Compound & Symmetry & System & measured & Theory & Calculated bandgap energy [eV] \\
\hline
BaSr2Ca2O5 & C2/m & - & - & r²SCAN0 & 5.49 \\
Cu2GaBS4 & I-4 & +1.5% uniaxial strain along [100] & - & LC-ωPBE & 7.75 \\
CuGaSeTe & Cc, monoclinic & - & CuGaSeTe (I-42d): band gap = 1.4 eV (film, optical transmittance and reflectance) & DFT (PBEsol) & 0.22 \\
Co$_2$Ni$_3$Cu & P4/mmm, tetragonal & - & - & hybrid DFT (HSE06) & 0.00 \\
Ga$_4$AlP$_4$Sb & Imm2, orthorhombic & (001) biaxial strain, ε = -1% & - & rSCAN & 0.90 \\
Li2H4O2BrI & Pmm2 & -0.5% uniaxial strain along [001] & - & hybrid DFT (HSE06) & 4.97 \\
Ta3AgAu2 & C2/m & - & - & DFT (PBEsol) & 0.00 \\
Fr$_4$K$_2$IBr$_5$ & Cm, monoclinic & - & - & hybrid DFT (HSE06) & 4.58 \\
RhAl$_2$ & Cmcm, orthorhombic & - & - & r²SCAN+SOC & 0.00 \\
PbSb2O6-type CaSb$_2$O$_6$ & P-31m, trigonal & (0001) plane strained biaxially by -4.5%, remaining dimensions unchanged & unstrained CaSb2O6 (layered structure, P-31m): band gap = 3.6 eV & rev-vdW-DF2 & 3.61 \\
B4CO4 & I-4 & - & - & evGW0@r²SCAN & 8.00 \\
scheelite-type SrWO$_4$ & - & - & - & HISS & 6.86 \\
CaSi$_2$ & P6/mmm, hexagonal & lattice fixed to that of BaSi$_2$ & unstrained CaSi2 (6-layer polytype, R-3m): band gap = 0 eV (metallic, no gap) & DFT (r2SCAN) & 0.00 \\
GaAl2N3 & Imm2 & -0.75% uniaxial strain along [001] & GaAl2N3 (alloy, P63mc): band gap = 4.87 eV (film, optical transmittance and reflectance) & hybrid DFT (HSE06) & 4.57 \\
NbPt$_2$Zn$_3$ & P4/mmm, tetragonal & - & - & r²SCAN+rVV10 & 0.00 \\
CuCdInS$_3$ & Cm, monoclinic & - & - & r²SCAN0 & 1.99 \\
Pt4I3Br5 & P1 & - & - & hybrid DFT (HSE06) & 2.33 \\
BiSbSe$_3$ & Pmn2$_1$, orthorhombic & - & - & HSE06+D3(BJ) & 1.25 \\
ZrTiAg$_2$In$_2$ & P-4m2, tetragonal & - & - & hybrid DFT (HSE06) & 0.17 \\
Co$_5$Pd & P-3m1, trigonal & - & - & PBEsol+SOC & 0.00 \\
3R-MoTe$_2$ & - & - & MoTe2 (2H hexagonal, P63/mmc): band gap = 0.83 eV & DFT (LDA) & 0.77 \\
Al$_4$TiO$_8$ & C2/m, monoclinic & - & - & HSEsol & 4.29 \\
MgY2ScP & P4/mmm & - & - & hybrid DFT (HSE06) & 0.00 \\
Zn$_3$HgSe$_4$ & Cm, monoclinic & - & - & DFT (r2SCAN) & 0.97 \\